Calculated properties

Formula	Space group	Case	lab value	Functional	Remark	Mean electron effective mass [m_e]
NbScSr₂O₆	Amm2, orthorhombic	under biaxial strain of -3% in the (010) plane	-	WC	doubtful	0.57
rutile SnO2	P42/mnm	-	electron mass 0.3 m_e (density-of-states)	r2SCAN	-	0.22
In2Ga2PSbAs2	C2	at 4 GPa	-	PBE	doubtful: the gap is so narrow that the bands may be inverted	0.02
cerussite (lead carbonate)	Pnma, orthorhombic	under biaxial strain of +1% in the (001) plane	-	PBE	-	0.69
In₅Y₃N₈	Cmm2, orthorhombic	under biaxial strain of +2.4% in the (001) plane	-	PBE	-	0.16
Li5SbO	F-43m	-	-	PBEsol	-	0.13
alpha-quartz germanium dioxide	P3₂21, trigonal	[11̄00] axis strained uniaxially by +1.5%	-	PBEsol	-	0.40
B₄N₃P	Amm2, orthorhombic	-	-	r2SCAN	doubtful	0.72
rock-salt sodium bromide	-	-	-	PBE+D3(BJ)	-	0.31
ZnBa₂N₂	I4/mmm, tetragonal	under biaxial strain of -1% in the (100) plane	-	PBEsol+D3	doubtful: the gap is so narrow that the bands may be inverted	0.75
K₂Ge₂Cl₃Br₃	P4̄m2, tetragonal	using the Rb₂Ge₂Cl₃Br₃ cell parameters	-	PBEsol	-	0.08
SnPbCs₂I₆	P4/m, tetragonal	-	-	LDA	-	0.12
Pb4Mg2Se4TeS	Amm2	-	-	PBEsol	-	0.17
rock-salt gallium nitride	Fm3̄m, cubic	[111] axis strained uniaxially by +1.6%	unstrained GaN (P63mc): electron mass 0.22 m_e (300 K, experimental literature value)	r2SCAN	-	0.24
SiC (silicon carbide)	P6̄m2, hexagonal	under biaxial strain of +2.4% in the (0001) plane	unstrained SiC (phase not stated): electron mass 0.6 m_e	GFN1-xTB (tight binding)	doubtful	0.37
Ta₂LiRbO₆	Fm3̄m, cubic	-	-	LDA	-	0.39
Sn₄S₅Se₃	R3m, rhombohedral	[11̄00] axis strained uniaxially by -0.75%	-	LDA	-	0.31
AlIn₂As₃	Cc, monoclinic	-	-	PBEsol	-	0.03
Zr₂CaBaO₆	I4̄2m, tetragonal	using the SrCaZr₂O₆ cell parameters	-	LDA	doubtful: the result may have an error that comes from the set-up or the analysis	1.50
Al₃B₃N₅P	Cm, monoclinic	-	-	PBEsol	-	0.48
TiSi₂O₆	C222, orthorhombic	under biaxial strain of -1.5% in the (100) plane	-	RPBE+U	-	3.04
GaTe	-	sheet, +1.5% uniaxial strain in its plane, at right angles to a shortest lattice vector	-	WC	-	0.28
Sn₂CdMgO₆	R3, rhombohedral	[0001] axis strained uniaxially by +3%	-	r2SCAN	-	0.26
YScInN3	I4mm	-2% biaxial strain in the (100) plane	-	r2SCAN	doubtful	0.33